Calculated properties

* B2PN (P-4m2): GGA-PBE lowest optical phonon at the zone centre (negative if imaginary) 413.7 cm⁻¹
* SnSiO4 (P21): GGA-PBEsol volume 18 Å³ per atom
* O3-NaScO2 (R-3m): GGA-PBEsol (remark: without LO-TO splitting) highest zone-center phonon 528 cm⁻¹
* TiWNbCo9 (P4mm): GGA-PBE density 10.16 g/cm³, mean distance to the nearest neighbour 2.522 Å, lattice constant a 3.600 Å, lattice constant c 10.78 Å, mean distance from the W site to its 12 nearest neighbours 2.529 Å
* SrBiO2I (Cmcm), uniaxial strain ε = -0.5% along [100]: PET-OMAD-S (machine-learned potential) lowest optical phonon at the zone centre (negative if imaginary) 46.91 cm⁻¹
* GaAlAsSb (R3m), 2 GPa: GGA-PBE lattice constant a 4.176 Å, lattice constant c 20.53 Å, density 4.714 g/cm³, mean distance to the nearest neighbour 2.520 Å, shortest distance from Al to its first shell of neighbours 2.519 Å, longest distance from Al to its first shell of neighbours 2.660 Å
* Ti3Mo3C4Si2 (P3m1), fixed Ti3Ta3C4Si2 cell: GGA-PBEsol mean distance to the nearest neighbour 2.219 Å, mean distance from the Mo site to its first shell of neighbours 2.167 Å
* SnSSe, sheet: GGA-PBEsol lattice constant a 3.725 Å, mean distance to the nearest neighbour 2.626 Å, height between the outermost atoms 3.062 Å, shortest distance from S to its first shell of neighbours 2.596 Å, longest distance from S to its first shell of neighbours 2.596 Å
* In2GaPSb2 (I-4m2), -2% uniaxial strain along [001]: r²SCAN lattice constant a 4.411 Å, lattice constant c 18.25 Å, density 5.369 g/cm³, mean distance to the nearest neighbour 2.628 Å, shortest distance from Sb to its first shell of neighbours 2.655 Å, longest distance from Sb to its first shell of neighbours 2.787 Å
* B2 HfPt: MACE-MPA-0 (machine-learned potential) bulk modulus 171 GPa
* CdMnCl4, sheet, +2% uniaxial strain in its plane, at right angles to a shortest lattice vector: PET-OMat-S (machine-learned potential) energy relative to the unstrained cell 1.355 meV/atom, uniaxial stress, positive in tension 0.511 N/m
* NbSe2, sheet, -1.2% in-plane uniaxial strain perpendicular to the shortest lattice vector: rSCAN density of states within about 0.2 eV of the Fermi level 0.848 states/eV per atom
* PdNiSi2 (Pmn21), (100) biaxial strain, ε = -3%: GGA-PBE lattice constant a 3.551 Å, lattice constant b 5.271 Å, lattice constant c 5.743 Å, density 6.838 g/cm³, mean distance to the nearest neighbour 2.345 Å, shortest distance from Ni to its first shell of neighbours 2.352 Å
* TaNbP4 (Cm), uniaxial strain ε = -0.75% along [100]: GGA-PBE calculated band gap 0.0 eV
* CrPtO2 (C2/m), (010) biaxial strain, ε = -2%: GGA-PBEsol (remark: doubtful: the result may have an error that comes from the set-up or the analysis) largest spin moment on one atom 2.130 μB
* Sn (I4/mmm): PET-OMAD-S (machine-learned potential) volume 37 Å³ per atom; vs experiment: Sn (I41/amd): volume 27.06 Å³/atom (298 K, diffraction)
* KYF4 (R-3m): PET-MAD-S 1.6+D3(BJ) (machine-learned potential) volume 16 Å³ per atom; vs experiment: KYF4 (P32): volume 15.83 Å³/atom (293 K, diffraction)
* BN (F-43m), (001) biaxial strain, ε = -2%: PBE0 calculated band gap 6.4 eV; vs experiment: unstrained BN (cubic (zincblende), F-43m): band gap 6.0 eV (indirect)
* GeSn2C2 (R3m): PET-OMAD-S (machine-learned potential) (remark: without LO-TO splitting) highest zone-center phonon 766 cm⁻¹
* Ni3PdGe4 (Pm): GGA-PBEsol volume 14 Å³ per atom
* Pb2SSe, sheet: HSE06@PBE (remark: doubtful) ionization energy 4.6 eV
* HfO2 (P42/nmc), +1.6% equibiaxial strain in (001), other strain components zero: GGA-PBEsol energy relative to the unstrained cell 10.24 meV/atom, mean in-plane stress, positive in tension 9.650 GPa
* AlB3N4 (P-4m2), (110) biaxial strain, ε = +3%: r²SCAN hole mass (harmonic mean over directions) 0.715 m_e, energy relative to the unstrained cell 24.47 meV/atom, mean in-plane stress, positive in tension 18.53 GPa
* MoAg (Cmmm), uniaxial strain ε = -1.2% along [100]: MACE-MPA-0 (machine-learned potential) energy relative to the unstrained cell 0.192 meV/atom, uniaxial stress, positive in tension -0.298 GPa